* Hg2Mg4SeTe5 in P3m1: r2SCANh calculated direct band gap 0.751 eV
* La3YO8 in Cm: HSE06+BSE (remark: doubtful) lowest direct exciton binding energy 1.476 eV, lowest bright exciton energy 3.507 eV, refractive index at λ = 589 nm from the Bethe–Salpeter equation 2.010
* SnSiS2Te2 in P21: HSE06+D3(BJ) mixing energy relative to SiSTe and SnSTe in the P21/c structure 2.628 meV atom⁻¹
* Al3SbAs2 in I-4m2: r2SCAN meta-GGA average volume per atom 25.0 Å3/atom
* HfSn2O6 in P-31m, -1.2% [0001] uniaxial strain: r2SCAN meta-GGA static relative permittivity 15.9
* WV2S6 in R-3: DFT-LDA (remark: doubtful: it includes the strain energy of another functional's geometry) ΔEf -0.92 eV atom⁻¹
* Hf2SnSSe5 in P3m1: PET-OMAD-S+D3(BJ) (machine-learned potential) min. optical phonon freq. at Γ (imag. as negative) 25.21 cm-1
* Bi2O2Te in I4/mmm, +2% [001] uniaxial strain: TM average volume per atom 20.2 Å3/atom
* Na3Ti2CoO6 in C2/m: GGA-PBEsol average volume per atom 10.4 Å3/atom
* CoSi in C2/m: RPA@PBEsol (remark: doubtful: it includes the strain energy of another functional's geometry) relative total energy (P213 phase taken as zero) 109.2 meV atom⁻¹
* BaO3 in Aea2, under an applied pressure of 7.5 GPa: MACE-MPA-0 (machine-learned potential) (remark: doubtful: it relaxed to a cell whose proportions differ from the given one's by over 8%) min. optical phonon freq. at Γ (imag. as negative) 26.41 cm-1
* Al3P2As in I-4m2: HSE06 hybrid DFT calculated band gap 2.19 eV
* Zr2PtS6 in P-3m1, uniaxially strained by +3% along [1-100], zero transverse strain: r2SCAN+D3(BJ) E(ε) − E(0) 9.357 meV atom⁻¹, stress along the uniaxial loading direction (positive for tension) 4.605 GPa
* Cd2ZnTe3 in P3m1, biaxial ε∥ = -0.5%, (0001) plane: AM05 average volume per atom 32.3 Å3/atom
* MgLaAg2Zn2 in P-3m1: HISS average volume per atom 21.4 Å3/atom
* Zn2SnSiAs4 in I-42m, under an applied pressure of 1.5 GPa: HISS calculated direct band gap 1.248 eV
* InGa2PAs2 in Cm: GGA-PBEsol average volume per atom 23.5 Å3/atom
* Au5Sn in R32, at 20 GPa: PET-OMAD-S (machine-learned potential) min. optical phonon freq. at Γ (imag. as negative) 52.41 cm-1
* WMoRu4Cu2 in Amm2: GGA-PBEsol calculated band gap 0.00 eV
* ScZn2 in P-62m: HSE06 hybrid DFT average volume per atom 17.5 Å3/atom
* MgAs2O6 in P-31m: HSE06+BSE refractive index at λ = 589 nm from the Bethe–Salpeter equation 1.923
* Na2AcYTe2S2 in P2/m: MS0 (remark: doubtful) me* 0.47 m₀
* ZrZnNi4 in F-43m, under an applied pressure of 2.5 GPa: r2SCAN meta-GGA N(E) within ~0.2 eV of EF 0.586 states/eV per atom
* ordered Si0.5Sn0.5 in P-6m2: r2SCAN meta-GGA unit-cell parameter a 4.232 Å, c 6.993 Å, mass density 4.494 g/cm3, avg. NN distance rNN 2.485 Å, shortest bond length from Sn to its first coordination sphere 2.602 Å, longest Sn–neighbour distance in the first coordination sphere 2.838 Å
* ordered Si0.5Ge0.5 in R-3m, (11-20) plane strained biaxially by +3%, remaining dimensions unchanged: GFN1-xTB (tight binding) E(ε) − E(0) 21.47 meV atom⁻¹, average in-plane normal stress (+ tensile, − compressive) 4.527 GPa
* delta-WN in P-6m2: PET-OMAD-S (machine-learned potential) K0 360 GPa [experiment: bulk modulus = 383 GPa]
* double perovskite Sr2AlTaO6 in Fm-3m, biaxial ε∥ = +2%, (110) plane: GGA-PBEsol E(ε) − E(0) 10.55 meV atom⁻¹, average in-plane normal stress (+ tensile, − compressive) 6.965 GPa
* SrCuAgSnSSe3 in P1: GGA-PBEsol calculated band gap 0.32 eV
* Al2Sn2Se3S in Fmm2: MACE-MPA-0 (machine-learned potential) average volume per atom 25.9 Å3/atom
* La4Mg3Ga in R-3m, at 2 GPa: r2SCAN+SOC N(E) within ~0.2 eV of EF 0.978 states/eV per atom
* Sr2H3Br in P-3m1: HSE06 hybrid DFT calculated band gap 2.98 eV
* NbAlN2 in P3m1: GGA-PBEsol ab-plane ρ × λ 16.90 10⁻¹⁶ Ω m², ρλ along the c-axis 16.13 10⁻¹⁶ Ω m²